Q: What does DFT (r2SCAN) give for CN₃Ti₄ (01-18) (space group R-3m, no. 166)?
A: The vacuum work function is 3.04 eV.

Task: estimate the hybrid DFT (HSE06) result for Al₃GaN₄ (space group Pm, no. 6).
Answer: computed direct band gap 4.95 eV, crystal density 4.04 g cm⁻³ and decomposition energy (negative if stable) 4 meV per atom
Experiment gives Al0.75Ga0.25N (alloy, wurtzite, P63mc) a band gap of 5.25 eV (film, 300 K, deep-UV photoluminescence).

Task: estimate the DFT (r2SCAN) result for AgCr₂Te₄ (1 0 0) (space group Fd-3m, no. 227).
Answer: specific surface energy 0.55 J/m2

Q: What does DFT (r2SCAN) give for Ni3(PO4)(P2O7) (space group P21/c)?
A: The mean atomic volume is 11.3 Å³ per atom.

Task: estimate the DFT (r2SCAN) result for MnNiAl2 (space group P4/mmm) (wavelength: 633, thickness: 10).
Answer: minimum ħω_p over polarizations 5.12 eV, intermediate principal plasma energy normalized to the largest 0.82, reflectivity at 633 nm 47 %, quasi-static Q_LSPR (−ε1/ε2) at 633 nm 0.10, perceptual lightness L* 72 and red–green coordinate a* 2

Q: What does DFT (r2SCAN) give for the (011) surface of Y3TaO7 (space group C2221)?
A: The ionization potential is 6.43 eV.

Q: What does DFT (r2SCAN) give for FOTi (space group P4₂/m, no. 84) (remark: the magnetic order is undecided)?
A: The magnetization M is 0.33 μB per atom.

Task: estimate the DFT (r2SCAN) result for Ca₂OS (space group Pmmn, no. 59).
Answer: phononic thermal conductivity κph parallel to the crystallographic a axis at 300 K from the BTE at the r2SCAN level 6.40 W/m-K, κL along b at 300 K (r2SCAN, phonon BTE) 8.62 W/m-K, κph ∥ c (300 K, BTE, r2SCAN) 5.29 W/m-K, mean free path above which phonons carry half of the heat at 300 K (Boltzmann transport, r²SCAN) 12.9 nm, direction-averaged phonon thermal conductivity of the isotopically pure crystal at 300 K from the Boltzmann transport equation with r2SCAN 6.89 W/m-K and four-phonon contribution to the total scattering rate of heat-carrying phonons at 300 K (BTE, r2SCAN) 13.4 %

Q: What does DFT (r2SCAN) give for K2HgSnTe4 (space group I-42m)?
A: The bulk modulus K is 18 GPa.

Task: estimate the r2SCANh result for K3B5O8(OH)2 (space group Fdd2).
Answer: ΔEf -2.34 eV per atom

Task: estimate the DFT (r2SCAN) result for Co₂FeTb₂ (space group Immm, no. 71).
Answer: ΔEf -0.10 eV per atom

Q: What does DFT (r2SCAN) give for full-Heusler Co₂HfSn?
A: The ΔEf is -0.40 eV per atom.

Q: What does DFT (PBEsol) give for Ge₂InNi₃ (space group P6/mmm, no. 191) (compare: mixture)?
A: The PBEsol equilibrium volume is 14.57 Å³ per atom and the PBEsol formation enthalpy ΔHf at 0 K is -0.332 eV per atom.

Task: estimate the Boltzmann equation in the hybrid HSE06 result for AgIn5Se8 (space group P-42m).
Answer: ratio of coherences' conductivity κC to total lattice thermal conductivity at 300 K (Boltzmann equation, HSE06) 4.01 %, ratio of κL along the most conductive direction to that along the least conductive at 300 K (Boltzmann transport, HSE06) 2.17, phonon thermal conductivity κph at 300 K in the direction of poorest heat conduction, calculated with HSE06 1.42 W/m-K, mode-averaged relative phonon linewidth ⟨Γ/ω⟩ (HSE06 + BTE, 300 K) 1.95 % and HSE06-BTE ⟨κl⟩ at 300 K 2.53 W/m-K

Task: estimate the DFT (r2SCAN) result for Li3AlH6 (space group R-3).
Answer: lattice thermal conductivity along the most conductive direction at 300 K (BTE, r2SCAN) 6.92 W/m-K

Q: What does r2SCAN+U give for Cr₆O₁₁ (space group P-1, no. 2)?
A: The crystal density is 4.94 g cm⁻³, the decomposition energy (negative if stable) is 12 meV per atom and the density of states at the Fermi energy is 0.28 per eV per atom.

Task: estimate the Boltzmann equation in r2SCAN result for CrTe₄TiV (space group Cm, no. 8).
Answer: ratio of coherence conductivity κc to total lattice thermal conductivity κL at 300 K (BTE with the r2SCAN functional) 6.06 % and average relative linewidth ⟨Γ/ω⟩ at 300 K from the r2SCAN phonon Boltzmann equation 2.19 %

Task: estimate the r2SCAN, with independent particles result for Cu₂La₂Tl (space group P4/mbm, no. 127).
Answer: optical constant k of the film at 248 nm 2.25 and thin-film refractive index (n) at λ = 248 nm 1.30

Q: What does r2SCAN+rVV10 give for quaternary Heusler AlCoFeTi?
A: The bulk modulus K is 211 GPa.

Task: estimate the DFT (r2SCAN) result for BeO₃Zn₂ (1 0 0) (space group Cmc2₁, no. 36).
Answer: specific surface energy 1.24 J/m2

Q: What does r2SCAN+rVV10 give for O₇Si₂Ti₂ (space group C2/m, no. 12) (remark: without LO-TO splitting)?
A: The highest phonon wavenumber at q = 0 (without LO–TO splitting) is 1188 cm⁻¹.

Q: What does HSE06, on the structure from r2SCAN+U, of the electrons alone, at long wavelengths give for Y2FeCrO6 (space group P21/c)?
A: The n (HSE06) is 2.193 and the HSE06-calculated refractive-index anisotropy Δn is 0.047.

Q: What does DFT (r2SCAN) give for Ba₄Lu₆O₁₃ (space group Iba2, no. 45)?
A: The electronic part of the relative permittivity at the r²SCAN level is 3.89.

Task: estimate the Boltzmann equation in r2SCAN+rVV10 result for BiGaGe₂ (space group I-42d, no. 122) (remark: without scattering by electrons; metallic, and in good metals electrons carry most of the heat; the lattice part leaves out scattering by electrons, so may be too high).
Answer: ratio of κL in the most conductive direction to that in the least conductive at 300 K (Boltzmann transport, r²SCAN) 1.16, smallest eigenvalue of the κL tensor at 300 K (r2SCAN-BTE) 11.21 W/m-K and average κ_lat (r2SCAN+vdW, 300 K) 12.4 W/m-K